compound, symmetry, system, lab value, method, remark, calculated band gap [eV]
Ba4P2S, Cmce, -, -, HSE, -, 1.3
PtS2, P63mc, -, PtS2 (P-3m1): band gap = 0.95 eV, r2SCANh, -, 1.5
Li2Lu2STe3, "C2, monoclinic", -, -, DD-r2SCANH, -, 3.5
AuSiAs, R3m, -, -, HSE, -, 1.3
Ti3Pd2, "I4/mmm, tetragonal", -, -, HSE12s, -, 0.0
GeSi7, P-43m, -1.2% uniaxial strain along [111], -, GGA-PBEsol, -, 0.2
Cs2AgAuTiS4, "C222, orthorhombic", -, -, r²SCAN, -, 1.6
SnBi4S7, "P-3m1, trigonal", -2.4% uniaxial strain along [11-20], -, rVV10, -, 0.5
Hf2S, "P-3m1, trigonal", -, -, HSE12+SOC, -, 0.0
CdGa2Se4, "P-42m, tetragonal", -, CdGa2Se4 (I-4): band gap = 2.43 eV, r2SCAN50, -, 4.5
Heusler VNi2Sn, -, -, -, rSCAN, -, 0.0
MgRhZnGa, F-43m, -, -, r2SCAN+SOC, -, 0.0
Nb5Ag, "Cmmm, orthorhombic", -, -, HSE, -, 0.0
K2CdSnS4, "I-4, tetragonal", at 1 GPa, K2CdSnS4 (monoclinic) at ambient pressure: band gap = 2.2 eV, HSE, -, 2.8
PdAl4Si, "R-3m, rhombohedral", -, -, LDA, -, 0.0
ferroelectric LiNbO3, "R3c, rhombohedral", -1% biaxial strain in the (11-20) plane, "unstrained LiNbO3 (ferroelectric, R3c): optical gap = 3.78 eV (direct, optical absorption)", GW (G0W0@HSE06), -, 5.7
LaPbSbO6, P312, at 10 GPa, -, r²SCAN, -, 3.0
RbBrF2, P63/mmc, -2% biaxial strain in the (0001) plane, -, HISS, -, 5.4
Lu2Ti2O7, C2/m, +1.5% uniaxial strain along [001], -, mBEEF, -, 4.2
KAuC2, "P42/mmc, tetragonal", -, -, optB88-vdW, -, 2.1
ZrAuZn4, P6/mmm, +1.6% biaxial strain in the (11-20) plane, -, HSE, -, 0.0
Sb2Se2Te, R-3m, -2% uniaxial strain along [11-20], -, HSE06+D3(BJ), "doubtful: the k-points may have missed a band edge, or a crossing of bands", 0.5
LaLiAuAg, "R3m, rhombohedral", -, -, HSE, -, 0.0
CrGe4, Im-3m, -, -, PBEsol+SOC, -, 0.0